Calculated properties

Task: estimate the GGA-PBE result for gallium telluride (GaTe) in No. 140.
Answer: V/N 28.6 A^3/atom
Experiment gives GaTe (C2/m) a volume of 29.94 Å³/atom (diffraction).